Calculated properties

We ran rev-vdW-DF2 on monoclinic manganese(II) iodide [C2/m, monoclinic] (-1.6% uniaxial strain along [010]) and found that its net magnetization is 0.00 Bohr magnetons per atom. When monoclinic IrPdNi2Si4 [Pm, monoclinic] is calculated with DFT-PBEsol, the heat of formation is -0.64 eV atom⁻¹. We ran PET-OMat-S (machine-learned potential) on orthorhombic NbRuCo [Imma, orthorhombic] (-1% biaxial strain in the (100) plane) and found that its E_strained − E_unstrained is 3.436 meV/atom and its avg. in-plane stress (+ = tension) is -3.950 GPa. When orthorhombic Ti2N2FBr [Pmm2, orthorhombic] is calculated with SevenNet-0+D3(BJ) (machine-learned potential), the heat of formation is -1.89 eV atom⁻¹. We ran DFT (LDA) on Au2AgIn [P-6m2] (at 0.5 GPa) (remark: doubtful) and found that its c-axis lattice parameter is 16.12 Å. When LaNbO4 [P2/c] (on the lattice of YNbO4) is calculated with HSEsol, the calculated Eg^dir is 5.325 eV. When unstrained LaNbO4 (monoclinic fergusonite, C2/c) is measured, the band gap is 4.35 eV (powder, UV-vis diffuse reflectance). We ran DFT-PBE on cubic YHg [Pm-3m, cubic] and found that its C44 is 35.78 GPa, its Poisson's ratio (Hill) is 0.317, its aggregate compressional wave velocity VP is 3.316 km/s, its S-wave velocity of the polycrystalline material is 1.717 km/s and its Debye temperature derived from elastic moduli is 193.4 K. When hexagonal Eu3PBi [P-6m2, hexagonal] (on the lattice of Ba3PBi) is calculated with DFT-PBE, the N(E) within ~0.2 eV of EF is 0.845 states/eV per atom, the spin polarisation near the Fermi level is 94.70 % and the max. atomic spin moment ms is 6.853 Bohr magnetons. When a sheet of ZrTiSn2S8 (+1.5% biaxial strain in its plane) is calculated with DFT-HSE06, the E_vac − E_VBM is 7.22 eV. We ran mBJ on paraelectric lithium tantalate and found that its calculated Eg^dir is 4.659 eV. Experimentally, LiTaO3 (R3c) has a smallest direct gap of 4.9 eV (298 K). We ran DFT (LDA) on monoclinic ordered PbSe0.4Te0.6 [C2/m, monoclinic] (+0.5% biaxial strain in the (001) plane) (remark: doubtful: the gap is so narrow that the bands may be inverted) and found that its direction-averaged hole mass mh (harmonic mean) is 0.076 m_0. When an isolated sheet of CdPb3O4 (+0.8% biaxial strain in its plane) is calculated with HSE06@PBE, the calculated Eg^dir is 2.672 eV. When monoclinic Lu3AlO6 [Pm, monoclinic] is calculated with DFT-PBEsol (remark: doubtful), the direction-averaged hole mass mh (harmonic mean) is 1.415 m_0. We ran MACE-MPA-0 (machine-learned potential) on tetragonal ordered SrZr0.5Ti0.5O3 [P4/mbm, tetragonal] and found that its heat of formation is -3.33 eV atom⁻¹. When monoclinic W2MoCrN4 [Cm, monoclinic] (+0.75% biaxial strain in the (100) plane) is calculated with DFT-PBE (remark: doubtful), the maximum first-shell bond length around chromium is 2.205 Å and the (100) out-of-plane strain is -0.430 %. When trigonal Ga3PAsSb [P3m1, trigonal] is calculated with PET-OMat-S (machine-learned potential), the modulus of rigidity (Hill average) is 35.12 GPa, the polycrystalline Young's modulus (Hill) is 87.30 GPa, the C11 is 106.5 GPa, the C12 is 33.32 GPa, the C13 is 27.19 GPa and the C33 is 120.8 GPa. We ran DFT-PBEsol on cubic Zr6Co7Al16 [Fm-3m, cubic] (+1% uniaxial strain along [001], other dimensions held) and found that its mean nearest-neighbour (NN) spacing is 2.522 Å, its shortest Zr–neighbor distance in the first coordination shell is 2.813 Å and its maximum first-shell bond length around zirconium is 3.329 Å. When Hf4TiCN4 [R3m] (-3% biaxial strain in the (10-10) plane) is calculated with DFT-PBE, the c-axis lattice parameter is 37.75 Å, the ρ is 12.52 g/cm³, the mean nearest-neighbour (NN) spacing is 2.198 Å, the shortest Hf–neighbor distance in the first coordination shell is 2.182 Å, the maximum first-shell bond length around hafnium is 2.321 Å and the (10-10) out-of-plane strain is 2.187 %. When orthorhombic ordered Hf0.5Zr0.5As2 [Pmn21, orthorhombic] (+3% biaxial strain in the (100) plane) is calculated with DFT-PBEsol, the N(E) within ~0.4 eV of EF is 0.182 states/eV per atom. We ran DFT-r2SCAN on cubic indium monosulfide [Fm-3m, cubic] (on the lattice of InSe) (remark: without LO-TO splitting) and found that its ω_max(Γ) is 46 cm-1. In the lab, unstrained InS (Pnnm) shows a highest zone-centre phonon of 317.6 cm⁻¹ (single crystal, 300 K, Raman scattering). When tetragonal PtZnAl4 [I422, tetragonal] is calculated with DFT (LDA), the atomic volume is 15.5 Å³ per atom. When orthorhombic ordered Sn0.75Ge0.25O2 [Pmmm, orthorhombic] (-1.5% biaxial strain in the (001) plane) is calculated with DFT (LDA), the electron effective mass is 0.18 m_0. We ran PBE0 on tetragonal Sr3PbTi2O9 [P4/mmm, tetragonal] and found that its calculated Eg^dir is 3.251 eV. We ran r2SCAN0 on tetragonal GaTiTaO6 [P42nm, tetragonal] (at 5 GPa) and found that its calculated bandgap energy is 4.57 eV.